First-principles data

- zinc-blende GaP [F-43m], (110) surface, 11.6 Å film: PBEsol conduction band minimum below the vacuum level 4.28 eV; vs expt.: electron affinity 3.74 eV ((110) face, photoemission ionisation energy less the band gap)
- Bi2Te2Se [R3m], sheet, 1 layer: r2SCAN+D3(BJ) (remark: doubtful) conduction band minimum below the vacuum level 4.68 eV
- (0001) beta-trisilicon tetranitride surface, 5.8 Å film: HSE06 conduction band minimum below the vacuum level 3.37 eV; vs expt.: Si3N4 (amorphous): electron affinity 2.1 eV
- (010) ordered Cd0.5Zn0.5Se surface [Cm], 4.1 Å film: LDA conduction band minimum below the vacuum level 3.49 eV
- ordered In0.5Ga0.5Se [R3m], ultrathin sheet, 2 layers: PBE+D3(BJ) (remark: doubtful) conduction band minimum below the vacuum level 4.36 eV
- silicon(IV) oxide (SiO2) [Cc], (010) surface, 8.7 Å film: HSE06@PBE conduction band minimum below the vacuum level 4.26 eV; vs expt.: SiO2 (phase not stated): electron affinity 0.9 eV
- (001) beta-TaNO surface, 10.1 Å film: vdW-DF-cx conduction band minimum below the vacuum level 5.08 eV
- ferric antimonate (FeSbO4) [I4_1md], (110) surface, 9.4 Å film: PBE conduction band minimum below the vacuum level 5.98 eV
- hafnium(IV) silicate (HfSiO4) [I4_1/amd], (110) surface, 7.0 Å film: LDA conduction band minimum below the vacuum level 4.17 eV
- indium(II) telluride (InTe) [P-6m2], ultrathin sheet, 3 layers: PBEsol conduction band minimum below the vacuum level 4.24 eV
- boron antimonide (BSb), (110) slab, about 8 Å thick, with N for the outermost Sb: PBEsol conduction band minimum below the vacuum level 5.44 eV
- (11-20) ordered In0.5Al0.5Sb surface [R3m], 9.0 Å film: PBE conduction band minimum below the vacuum level 3.96 eV